DFT results

At the AM05 level, beta-Na2S2 shows a length of lattice vector a of 4.501 angstrom and a c-axis lattice parameter of 10.233 angstrom. As measured, it has a = 4.494, c = 10.228 Å (X-ray rotation and powder photographs).

According to rVV10, calcite-type BGaO3 has a length of lattice vector a of 4.645 angstrom and a c-axis lattice parameter of 14.434 angstrom. Measurements on BGaO3 (R-3c) find a = 4.571, c = 14.192 Å (single crystal, 293 K, single-crystal X-ray diffraction).

At the DFT (PBEsol) level, spinel Ni3S4 shows a length of lattice vector a of 9.307 angstrom. Experiment gives it a = 9.48 Å.

At the rev-vdW-DF2 level, CdCl2-type Cl2Fe shows a length of lattice vector a of 3.476 angstrom and a c-axis lattice parameter of 17.606 angstrom. Experiment gives Cl2Fe (R-3m) a = 3.579 Å (CdCl2 type).

At the HSE06+D3 level, YSAG (Al3O12Sc2Y3) shows a length of lattice vector a of 12.222 angstrom. When Al3O12Sc2Y3 (Ia-3d) is measured, a = 12.324 Å.

According to rev-vdW-DF2, HoMnO3 (space group P63cm, no. 185) has a length of lattice vector a of 6.072 angstrom and a c-axis lattice parameter of 11.463 angstrom. Experimentally, it has a = 6.136, c = 11.42 Å (hexagonal, LuMnO3 type, 298 K, cooled from 1100 °C, X-ray diffraction).

At the SCAN level, C14 Os2Y shows a length of lattice vector a of 5.239 angstrom and a c-axis lattice parameter of 8.832 angstrom. Experiment gives it a = 5.307, c = 8.786 Å (MgZn2 type (C14)).

According to DFT (PBE), B2 OsTi has a length of lattice vector a of 3.094 angstrom. In experiments on it, a = 3.077 Å (B2).

At the optB86b-vdW level, WAl4 (space group Cm) shows a length of lattice vector a of 5.265 angstrom, a lattice parameter b of 17.770 angstrom, a c-axis lattice parameter of 5.227 angstrom and an angle β between lattice vectors a and c of 100.02 deg.

At the revPBE+D3 level, alpha-Dy shows a length of lattice vector a of 3.543 angstrom and a c-axis lattice parameter of 5.538 angstrom. Experimentally, it has a = 3.59, c = 5.647 Å.

At the revTPSS level, auricupride (AuCu3) shows a length of lattice vector a of 3.709 angstrom. Experimentally, it has a = 3.753 Å (auricupride, synthetic).

According to BEEF-vdW, WTe2 (space group Pmn21) has a length of lattice vector a of 3.515 angstrom, a lattice parameter b of 6.342 angstrom and a c-axis lattice parameter of 15.024 angstrom. In the lab, it shows a = 3.496, b = 6.282, c = 14.073 Å (orthorhombic Td, earlier experimental lattice parameter, on the paper's own axes).

At the BEEF-vdW level, SbSBr (space group Pnma) shows a length of lattice vector a of 8.798 angstrom, a lattice parameter b of 4.038 angstrom and a c-axis lattice parameter of 10.347 angstrom. In experiments on it, a = 8.2, b = 3.95, c = 9.7 Å (diffraction, on the paper's own axes).

According to SCAN, C15 Laves phase CeIr2 has a length of lattice vector a of 7.528 angstrom. Measurements on it find a = 7.581 Å (single crystal, single-crystal X-ray diffraction).

According to optB88-vdW, Ga4GePb4S12 (space group P-421c, no. 114) has a length of lattice vector a of 12.833 angstrom and a c-axis lattice parameter of 6.137 angstrom. When it is measured, a = 12.673, c = 6.128 Å (tetragonal).

At the DFT (PBE) level, ClInS4Sb2 (space group C2/m, no. 12) shows a length of lattice vector a of 20.562 angstrom, a lattice parameter b of 3.895 angstrom, a c-axis lattice parameter of 12.007 angstrom and an angle β between lattice vectors a and c of 120.05 deg. When it is measured, a = 19.877, b = 3.852, c = 11.484 Å (293 K, X-ray diffraction, on the paper's own axes).